Simulation summary

Crystal  Space group  System  Method  Remark  Result  observed
tetragonal Mg4Sb2O  I4/mmm, no. 139  -  DFT-PBEsol  -  density 4.430 g/cm³; mean distance to the nearest neighbour 2.384 Å; lattice constant a 4.311 Å; lattice constant c 14.39 Å; mean distance from the Mg site to its first shell of neighbours 2.183 Å  -
trigonal La2S2Te  P-3m1, no. 164  -  DFT-PBE  -  lowest optical phonon at the zone centre (negative if imaginary) 73.72 cm⁻¹  -
CdAs2O6  P-31m  on the lattice of MnAs2O6  PET-OMat-S (machine-learned potential)  -  shear modulus (Hill average) 73.27 GPa; Young's modulus (Hill average) 191.8 GPa; elastic constant C11 353.8 GPa; elastic constant C12 157.3 GPa; elastic constant C13 95.01 GPa; elastic constant C33 194.7 GPa  -
CsCl-type CoAl  -  -  r²SCAN+rVV10  -  volume 11.2 Å³/atom  -
monoclinic HfZr2SiO8  Cm, no. 8  -  DFT-PBEsol  -  volume 12.7 Å³/atom  -
monoclinic WMoSe2Te2  Cm, no. 8  -  HSE06@PBE  -  theoretical smallest direct gap 1.417 eV  -
cubic LiH  Fm-3m, no. 225  +3% uniaxial strain along [110]  DFT (LDA)  -  energy relative to the unstrained cell 2.296 meV/atom; uniaxial stress, positive in tension 3.091 GPa  -
monoclinic Ag2TeO3  C2/m, no. 12  -3% uniaxial strain along [100], other dimensions held  DFT-PBEsol  -  mean distance to the nearest neighbour 2.008 Å; shortest distance from Ag to its first shell of neighbours 2.045 Å; longest distance from Ag to its first shell of neighbours 2.420 Å  -
Co2GeSi  P4/mmm  -  DFT-PBE  without LO-TO splitting  highest zone-center phonon frequency 276 cm-1  -
rhombohedral LiBiPb2O6  R3, no. 146  -1.5% biaxial strain in the (0001) plane  DFT-PBEsol  doubtful  mean electron effective mass 2.36 m_e  -
rutile SnO2  P42/mnm  -  DFT (r2SCAN)  -  theoretical band gap 1.77 eV  band gap 3.6 eV (300 K, optical)
tetragonal NbWO4  I-4m2, no. 119  +2.4% biaxial strain in the (001) plane  MS2  -  density of states within about 0.2 eV of the Fermi level 0.267 states/eV per atom  -